Simulation summary

r2SCAN+U gives Co1 La2 O6 Ti1 [#14] a largest spin moment within a sphere of 2.61 μB and a best other order less best altermagnet of -4.3 meV per magnetic atom. Experimentally, it has an ordered moment of 2.88 μB (for Co, 1.5 K, neutron powder diffraction). r2SCAN+U gives Mn2Ta2O7 [C2/m] a largest spin moment within a sphere of 4.18 μB.